Calculated properties

r²SCAN run on Fe2ReAl in P4/mmm, no. 123 finished: largest atomic magnetic moment = 2.47 Bohr magnetons, Js = 0.00 T, absolute value of the spin polarization at EF = 0.0 %, energy gain of the FM state over the most stable alternative spin configuration = -303 meV per magnetic atom
r2SCAN+rVV10 run on Cr2CF2 in R3m, no. 160 finished: calculated min. direct gap = 1.83 eV
derived from r2SCAN and from AFQMC on cohesion (with the RPA's size correction) run on Ba2Ca(BO3)2 in C2/m, no. 12 finished: AFQMC cohesive energy density = 0.452 eV/Å³
r²SCAN run on K2TlCl3 in Cmmm, no. 65 finished: electronic dielectric permittivity εel (r2SCAN meta-GGA) = 3.25
r²SCAN run on HSiBO3 in R3 finished: D_calc = 0.86 g/cm3, decomposition energy ΔEd (compound minus competing phases) = 73 meV/atom, atomization energy per atom = 5.77 eV/atom
HSE06 run on BaP2 in C2/c, no. 15 finished: calculated min. direct gap = 1.41 eV
PBE run on Cs2BaVI6 in P31c, no. 159 finished: magnetization M = 0.30 μ_B/atom
r²SCAN run on LaAuGe in P-6m2, no. 187, without spin polarization finished: E_f = -0.95 eV/atom
r2SCAN+rVV10 run on sodium tantalate in Cmcm, no. 63 finished: volume per atom = 11.6 A^3/atom; vs experimental value: NaTaO3 (Pnma): volume 12.54 Å³/atom (diffraction)
r2SCAN+D4 with independent particles and HSE06's gap run on GeSeS in Pm, gap: HSE06, wavelength: 589, thickness: 500 finished: ε∞ (IPA) = 6.26
r²SCAN run on LiMnNiGe in F-43m, no. 216 finished: D_calc = 6.53 g/cm3, atomization energy per atom = 3.68 eV/atom, density of states at the Fermi level = 0.17 per eV per atom
r²SCAN run on LaCoAs2 in P4/nmm, no. 129, without spin polarization finished: bulk modulus = 100 GPa
r2SCAN+U run on ZnNiTcO4 in Imm2, no. 44 finished: magnetization M = 0.00 μ_B/atom
HSE06 run on LiLuW2O8 in I-4, no. 82 finished: calculated bandgap = 5.20 eV
PBE run on BaO in Cmcm finished: magnetization M = 0.00 μ_B/atom
r2SCAN+U run on CuMn2F6 in P2_1/c, no. 14 finished: E_f = -2.56 eV/atom